First-principles data

| Formula | Space group | System | experiment | Functional | Remark | Result |
|---|---|---|---|---|---|---|
| Nb4AsP3 | Cm | neutral P monovacancy (VP) (site 2 of 3), 24-atom supercell | - | AM05 | - | density of electronic states g(E) within roughly 0.4 eV on either side of the Fermi level 0.446 states/eV per atom |
| SnPb3S4 | Pm-3m | - | - | SevenNet-l3i5 (machine-learned potential) | - | ω_max(Γ) of the simulation cell 109.7 1/cm |
| O3-NaTiO2 | R-3m | (11-20) face, 6.0 Å thin film | - | GGA-PBE | - | vacuum work function 2.12 eV |
| ferroelectric NaNO2 | - | - | optical gap 3.14 eV (293 K) | r2SCAN0 | - | computed bandgap energy 5.45 eV |
| Co | Im-3m | - | Co (Fm-3m): volume 11.13 Å³/atom (291 K, diffraction) | GGA-PBE | - | V/N 11.0 Å³/atom |
| CSi7 | R3m | H-for-C substitution (HC), on 1 of 4 sublattice sites | - | GGA-PBEsol | - | energy of substitution -1.37 eV |
| ZnSe | - | (110) face, 12.0 Å thin film | surface energy 0.6 J/m² ((110) face, fracture energy, fracture experiments) | GGA-PBEsol | - | surface energy σ 0.41 J m-2 |
| HfPtS2Se2 | Pm | - | - | rev-vdW-DF2 | - | V/N 21.6 Å³/atom |
| Hf2ZrS4Se2 | C2/m | 2D slab, 2-layer | - | vdW-DF-cx | - | EA 5.16 eV |
| FeCo5 | P-6m2 | (11-20) face, 7.4 Å thin film | - | MACE-MPA-0 (machine-learned potential) | - | surface energy σ 2.51 J m-2 |
| Co3NiSi8 | Cmmm | neutral Co self-interstitial (Co_i), relative to the pure elements, supercell of 24 atoms | - | GGA-PBEsol | - | formation energy E_f -0.08 eV |
| HfPdSi | Pnma | (010) face, 9.7 Å thin film | - | GGA-PBE | - | vacuum work function 4.38 eV |
| GaInN2 | P3m1 | neutral N monovacancy (VN) (next to 1 Ga and 3 In), relative to the pure elements, supercell of 36 atoms | - | GGA-PBEsol | - | formation energy E_f 1.55 eV |
| 1T-SnSSe | - | 2D slab, 3-layer | - | r2SCAN+D3(BJ) | - | computed lowest direct bandgap 1.323 eV |
| CuAl2S4 | - | Ge substituting for Al (4-fold site) in a sheet, 1 in 8 | - | GGA-PBEsol | - | density of electronic states g(E) within roughly 0.4 eV on either side of the Fermi level 0.358 states/eV per atom |
| VCoNiSi3 | R3m | - | - | GGA-PBE | doubtful | conduction-band effective mass 3.14 m0 |